{"compound": "CaCo2Si2", "space_group": "I4/mmm", "method": "r2SCAN", "theoretical VBM–CBM gap [eV]": 0.00}
{"compound": "In₄Ga₂P₅As", "space_group": "P3m1, no. 156", "system": "+1.5% [11̄00] uniaxial strain", "method": "r2SCANh", "theoretical VBM–CBM gap [eV]": 0.93}
{"compound": "α-CF4", "space_group": "C2/c", "system": "at 4 GPa", "method": "rVV10", "remark": "doubtful: two programs disagree under rVV10", "theoretical VBM–CBM gap [eV]": 9.42}
{"compound": "CrSBr", "space_group": "Pmmn, no. 59", "method": "HSE06", "theoretical VBM–CBM gap [eV]": 1.63, "lab value": "optical gap = 1.37 eV (20 K, exciton resonance from polarised reflectance)"}